Simulation summary

Fe$_3$Ge (#225) / r2SCAN / mean atomic volume: 11.9 Å3/atom [expt.: Fe3Ge (P63/mmc): volume = 12.21 Å³/atom (diffraction)]
ordered Hf$_{0.2}$Zr$_{0.8}$C (#166) / r2SCAN / mean atomic volume: 13.0 Å3/atom
Y$_3$Pt$_4$Ge$_6$ (#11) / r2SCAN / mean atomic volume: 19.0 Å3/atom
Tm2TiO5 (Pnma) / r2SCAN / mean atomic volume: 12.8 Å3/atom
Ni$_2$Te$_4$Br (#12) / r2SCAN+rVV10 / mean atomic volume: 24.0 Å3/atom
ZrTi2N3 (Immm) / r2SCAN / mean atomic volume: 10.4 Å3/atom
T-yttrium orthoniobate, no spin / HSE06 / mean atomic volume: 12.3 Å3/atom [expt.: YNbO4 (C2/c): volume = 12.36 Å³/atom (diffraction)]
EuBiO2Br2 (P4mm) / r2SCAN+rVV10 / mean atomic volume: 20.4 Å3/atom
Ag$_3$SF (#146) / r2SCAN / mean atomic volume: 17.9 Å3/atom
PdRh$_2$Te$_6$ (#12) / r2SCAN+rVV10 / mean atomic volume: 24.2 Å3/atom
AgCd$_2$AlSe$_4$ (#121) / r2SCAN / mean atomic volume: 26.6 Å3/atom
Cu$_3$(PO$_4$)$_2$ (copper(II) orthophosphate) (#2) / r2SCAN / mean atomic volume: 10.9 Å3/atom [expt.: volume = 10.82 Å³/atom (diffraction)]
Mg$_8$Ga$_{16}$Si$_7$CAs$_{32}$ (#121) / r2SCANh / mean atomic volume: 22.6 Å3/atom
Y$_5$GeTe$_4$ (#87) / r2SCAN+rVV10 / mean atomic volume: 28.3 Å3/atom
SrAc$_5$Se$_8$ (#82) / r2SCAN+rVV10 / mean atomic volume: 29.1 Å3/atom
NaBa3SbO6 (R-3c) / HSE06 / mean atomic volume: 16.5 Å3/atom